Computed values

Within HSE06@PBE, orthorhombic Ge₂CO₆ [C222] (on the lattice of Si2CO6) is found to have a calculated lowest direct bandgap of 5.750 eV.
trigonal CoRh [P3m1] (P3m1 order with 38% unlike pairs) was studied in PW91, where its density of states N(E) averaged over approximately EF ± 0.4 eV equals 1.327 states/eV per atom, its spin polarisation of the electronic states near the Fermi level equals -15.85 % and its largest single-site spin moment (m_max) equals 1.771 μ_B.
Au3Pb [Fm-3m] was studied in TPSS, where its calculated band gap Eg equals 0.00 eV.
Within PET-OMat-S (machine-learned potential), tetragonal MgLiP [P4/nmm] is found to have an elastic tensor component C44 of 57.65 GPa.
Within MACE-MPA-0 (machine-learned potential), rhombohedral ZnPbS₂ [R3m] is found to have a mean atomic volume of 26.7 Å3/atom.
Within PBEsol, tetragonal IrCeSi₃ [I4mm] is found to have a largest single-site spin moment (m_max) of 0.261 μ_B.
Within LDA, monoclinic NaSb₂ [C2/m] is found to have an enthalpy of formation of -0.16 eV per atom.
MnAs [P63/mmc] (started as P63/mmc) was studied in optB88-vdW, where its mean atomic volume equals 15.8 Å3/atom. In the lab, MnAs (Pnma) shows a volume of 16.73 Å³/atom (diffraction).